First-principles data

Within r2SCAN meta-GGA, the Sc12Ni6Si(211) surface [#204] is found to have an E_vac − EF of 3.18 eV.

ilmenite AgSbO3 was studied in r2SCAN with the gap of HSE06, with independent particles, where its largest principal value of the long-wavelength refractive index n∞ equals 1.99 and its WDD single-effective-oscillator energy Eo equals 7.5 eV.

Mg2TaN3 [#36] was studied in r2SCAN meta-GGA, where its εs equals 9.3.

Experimentally, GeO2 (P42/mnm) has a band gap of 4.68 eV (rutile, 10 K, optical absorption). Within DD-r2SCANH with spin-orbit coupling, rutile GeO2 [P42/mnm] is found to have a calculated energy gap of 4.97 eV.

Within r2SCAN meta-GGA, CrB-type ScSi (wavelength: 190, thickness: 10) is found to have a smallest principal plasma frequency ħω_p of 2.37 eV, a middle principal plasma frequency normalised by the highest of 0.50, a reflectance at 190 nm of 50 %, a LSPR quality factor −ε′/ε″ (λ = 190 nm) of 0.39, a lightness index L* of 71 and a red–green coordinate a* of 0.00.

The (110) surface of Mo2Be [I4/mcm] was studied in r2SCAN meta-GGA, where its surface formation energy equals 3.19 J m-2.

PbSn4Te5 [#139] was studied in HSE06 hybrid DFT, where its calculated minimum vertical gap between the valence and conduction bands equals 0.35 eV.

Ho3WO7 [#20] was studied in derived from Berry phases for the Born charges (r2SCAN+U), where its max. principal BEC of W equals 7.20 e.

Cu3Sc3Te8 [#166] was studied in Meep, on r2SCAN, where its extinction ratio of the wire grid at 365 nm equals 14.9 dB and its wire-grid polarizer transmittance at 365 nm equals 70 %.

PbZrO4 [#88] was studied in r2SCAN+rVV10, where its maximum M2 (longitudinal acoustic mode) equals 12.39 10⁻¹⁵ s³/kg, its max. Brillouin FOM (n⁷p²/ρv) equals 938.4 10⁻⁹ m² s/kg and its dn_avg/dP equals -4.82 10⁻³ per GPa.

the BaSnGe3O9(11-22) surface [#188] was studied in r2SCAN meta-GGA, where its ionisation energy equals 6.65 eV.

Ag2CdSiS4 [#31] was studied in Boltzmann equation in r2SCAN, where its proportion of κL due to wave-like phonon tunnelling at 300 K (Boltzmann equation, r2SCAN) equals 18.88 %, its lattice thermal conductivity anisotropy ratio κ_max/κ_min at 300 K (BTE, r2SCAN) equals 1.37, its lowest directional κL at 300 K (r2SCAN, phonon BTE) equals 0.62 W/mK, its mean ratio of phonon line width to phonon frequency at 300 K (DFT-BTE, r2SCAN) equals 4.85 %, its average lattice thermal conductivity at 300 K from the Boltzmann transport equation with r2SCAN equals 0.76 W/mK and its mean phonon thermal conductivity κph at 300 K and 20 nm grain size calculated with the r2SCAN functional equals 0.406 W/mK.